PET-MAD-S 1.6 (machine-learned potential) run on wurtzite HgS [P63mc], -3.6% uniaxial strain along [11-20], other dimensions held (remark: without LO-TO splitting) finished: highest Γ-point phonon frequency = 301 1/cm; vs measured: unstrained HgS (P3121): highest zone-centre phonon = 342 cm⁻¹ (Raman and infrared spectroscopy)
SCAN run on cubic SnSrO3 [Pm-3m], at the lattice parameters of SrTiO3 (remark: without LO-TO splitting) finished: highest Γ-point phonon frequency = 851 1/cm
PBE+D3(BJ) run on alpha-SnO [P4/nmm], biaxial ε_∥ = +3.6%, (001) plane (remark: without LO-TO splitting) finished: highest Γ-point phonon frequency = 388 1/cm
DFT-PBEsol run on alpha-AlF3 [R-3c], +1.5% shear strain between [1-100] and [11-20] (remark: without LO-TO splitting) finished: highest Γ-point phonon frequency = 694 1/cm
DFT-PBEsol run on tetragonal TaYO4 [P-4m2] (remark: without LO-TO splitting) finished: highest Γ-point phonon frequency = 665 1/cm; vs measured: TaYO4 (M fergusonite (monoclinic)): highest zone-centre phonon = 825 cm⁻¹ (Raman-active modes only, Raman spectroscopy)
optB88-vdW run on rock-salt HfN [Fm-3m] (remark: without LO-TO splitting) finished: highest Γ-point phonon frequency = 494 1/cm
DFT-PBEsol run on Mg2AgCd [Fm-3m] (remark: without LO-TO splitting) finished: highest Γ-point phonon frequency = 225 1/cm
DFT-PBEsol run on SnSSe, sheet, strained -1% along both in-plane axes (remark: without LO-TO splitting) finished: highest Γ-point phonon frequency = 332 1/cm
Vashishta (force field) run on wurtzite InP [P63mc], +2.25% shear strain between [11-20] and [1-100] (remark: without LO-TO splitting) finished: highest Γ-point phonon frequency = 357 1/cm; vs measured: unstrained InP (zinc blende, F-43m): highest zone-centre phonon = 302 cm⁻¹ (confocal micro-Raman)
DFT-PBEsol run on monoclinic AlScO3 [Cm] (remark: without LO-TO splitting) finished: highest Γ-point phonon frequency = 784 1/cm
DFT-PBEsol run on Cd4HgS5 [Imm2] (remark: without LO-TO splitting) finished: highest Γ-point phonon frequency = 291 1/cm
DFT-PBEsol run on Al3P2As [P3m1], +0.75% uniaxial strain along [0001] (remark: without LO-TO splitting) finished: highest Γ-point phonon frequency = 430 1/cm
PET-OMAD-S (machine-learned potential) run on B1 InN (remark: without LO-TO splitting) finished: highest Γ-point phonon frequency = 296 1/cm; vs measured: InN (F-43m): highest zone-centre phonon = 457 cm⁻¹ (film, Raman scattering)
DFT-PBEsol run on PbSiGe2 [P-4m2] (remark: without LO-TO splitting) finished: highest Γ-point phonon frequency = 348 1/cm
CHGNet 0.3.0 (machine-learned potential) run on rhombohedral InAsNi2O6 [R3], at the lattice parameters of InSbNi2O6 (remark: without LO-TO splitting) finished: highest Γ-point phonon frequency = 603 1/cm
EAM (force field) run on Mo3TaCo12 [R-3m] (remark: without LO-TO splitting) finished: highest Γ-point phonon frequency = 296 1/cm
PBE+D3(BJ) run on tetradymite-type Sb2SeTe2 [R-3m], (0001) biaxial strain, ε_∥ = +1.6%, ε_⊥ = 0 (remark: without LO-TO splitting) finished: highest Γ-point phonon frequency = 175 1/cm; vs measured: unstrained Sb2SeTe2 (rhombohedral tetradymite-type, R-3m): highest zone-centre phonon = 168 cm⁻¹ (300 K, polarised micro-Raman)
MACE-MPA-0 (machine-learned potential) run on Ge2Bi2SeTe4 [Cm] (remark: without LO-TO splitting) finished: highest Γ-point phonon frequency = 161 1/cm
DFT-PBEsol run on tetragonal Cs2SbNbO6 [P4/mmm] (remark: without LO-TO splitting) finished: highest Γ-point phonon frequency = 605 1/cm
DFT-PBEsol run on monoclinic Al4SbPAs2 [Pm], biaxial ε_∥ = -1%, (001) plane (remark: without LO-TO splitting) finished: highest Γ-point phonon frequency = 406 1/cm
GFN1-xTB (tight binding) run on trigonal GaInN2 [P3m1], under uniaxial strain of +1.2% in the [0001] direction (remark: without LO-TO splitting) finished: highest Γ-point phonon frequency = 458 1/cm
DFT-PBE run on cubic HfH2 [Fm-3m], at the lattice parameters of TiH2 (remark: without LO-TO splitting) finished: highest Γ-point phonon frequency = 1577 1/cm
SevenNet-l3i5+D3(BJ) (machine-learned potential) run on monoclinic Zn3Hg2CdSe6 [Cm] (remark: without LO-TO splitting) finished: highest Γ-point phonon frequency = 211 1/cm
PET-MAD-S 1.6 (machine-learned potential) run on rhombohedral Al2GaIn2Sb5 [R3m] (remark: without LO-TO splitting) finished: highest Γ-point phonon frequency = 318 1/cm